Computed values

Sc4Cu3Au (space group Im-3m) by PET-MAD-S 1.6 (machine-learned potential) -> volume 17.8 Å³/atom
AlBNAs (space group R3m), biaxially strained by +1.6% in the (10-10) plane by r2SCAN -> volume 12.7 Å³/atom
magnesium metasilicate (MgSiO3) (space group R-3c) by LDA -> volume 10.1 Å³/atom; vs experimental value: MgSiO3 (Pbca): volume 10.42 Å³/atom (diffraction)
ordered Ga0.5Al0.5N (space group P4/nmm) by PBEsol -> volume 8.9 Å³/atom
niobium (Nb) (space group Im-3m), at a pressure of 1.5 GPa by r2SCAN -> volume 17.9 Å³/atom; vs experimental value: Nb (Im-3m) at ambient pressure: volume 18.07 Å³/atom (diffraction)
B1 calcium oxide by WC -> volume 13.6 Å³/atom; vs experimental value: volume 13.92 Å³/atom (298 K, diffraction)
fcc aluminum by r2SCAN -> volume 15.9 Å³/atom; vs experimental value: volume 16.60 Å³/atom (diffraction)
alpha-calcium, biaxially strained by +2% in the (111) plane by PET-OMat-S (machine-learned potential) -> volume 43.4 Å³/atom; vs experimental value: unstrained Ca (Fm-3m): volume 43.63 Å³/atom (299 K, diffraction)